crystal	symmetry	system	method	remark	result	measured
MoRu	P-6m2	(11-20) surface, 5.5 Å film	DFT (r2SCAN)	-	surface energy 2.8 J/m²	-
Ta3WN4	P-6m2	neutral Ta vacancy (site 1 of 2), 32-atom cell	DFT (PBEsol)	-	density of states within about 0.4 eV of the Fermi level 0.231 states/eV per atom	-
MgZnGe2O6	R3	-	DFT (PBEsol)	-	static dielectric constant 13	-
CsKSe	F-43m	-	SevenNet-0 (machine-learned potential)	-	volume 46 Å³ per atom	-
Ag2AlGaS4	I-4	neutral Al-on-Ga antisite, 32-atom cell	DFT (r2SCAN)	-	mean outward shift of the defect site's first shell of neighbours -0.027 Å; largest shift of a host atom 0.034 Å	-
Bi7As	R3m	-	PET-MAD-S 1.6 (machine-learned potential)	-	elastic Debye temperature 123.3 K	-
GeSi2N4	P21/m	(010) surface, 4.4 Å film	PBE+D3	-	ionization energy 5.9 eV	-
EuAl2Si2	P-3m1	(11-20) surface, 6.3 Å film	PET-OMat-S (machine-learned potential)	-	surface energy 0.9 J/m²	-
PtCdPb	P4/nmm	-	DFT (PBE)	-	elastic constant C44 11.64 GPa	-
alpha-quartz germania	P3221	-	PBE0@PBE	-	theoretical band gap 6.1 eV	band gap 6.6 eV (hexagonal, quartz type)
Y4ZnP4O	P-43m	Cl replacing O, 1 in 4	DFT (PBEsol)	-	substitution energy 4.2 eV	-
Ti3Co20B6	Fm-3m	neutral Co interstitial, 29-atom cell, from the pure elements	AM05	doubtful: it includes the strain energy of another functional's geometry	formation energy 1.4 eV	-
ordered Si1.5Ge1.5N4	Pm	neutral vacancy on the N sublattice (site 7 of 8), 28-atom cell	DFT (PBE)	-	mean outward shift of the defect site's first shell of neighbours 0.139 Å; largest shift of a host atom 0.815 Å	-
RhPt	R-3m	neutral vacancy on the Pt sublattice, 32-atom cell, Rh-rich	PET-OMat-S (machine-learned potential)	-	formation energy 1.2 eV	-
rock-salt zirconium mononitride (001) surface	Fm-3m	9.1 Å film	DFT (PBEsol)	-	work function 2.2 eV	ZrN (Fm-3m): work function 3.9 eV
B3As2Sb (11-20) surface	P3m1	7.0 Å film	revTPSS	-	theoretical band gap 0.4 eV	-
InGaAl2N4	P3m1	(11-20) surface, 8.1 Å film	DFT (PBE)	-	theoretical band gap 1.4 eV	-
K2Sb2Al2O7	P-3m1	Pb replacing Sb, 1 in 4	PBE+D3	-	net spin moment of the cell 1 μB; largest spin moment on one atom 0.358 μB	-
half-Heusler TiNiSn	F-43m	neutral Sn vacancy, 24-atom cell	DFT (PBEsol)	-	theoretical gap between filled and empty levels 0.000 eV	-
ZrHf2S6	-	sheet	hybrid DFT (HSE06)	-	ionization energy 6.9 eV	-
MgCd2O3 (11-20) surface	P3m1	6.9 Å film	HSE06@PBE	-	theoretical smallest direct gap 2.356 eV	-
rock-salt strontium telluride (110) surface	Fm-3m	9.4 Å film	DFT (PBEsol)	-	theoretical smallest direct gap 1.837 eV	bulk SrTe (Fm-3m): smallest direct gap 3.6 eV (optical spectroscopy)
B1 manganese monoxide (110) surface	-	6.3 Å film	DFT (PBE)	not the ground state	surface energy 1.1 J/m²	-
MoSi2-type Ti2Zn	I4/mmm	(110) surface, 4.3 Å film	RPBE	-	work function 3.1 eV	-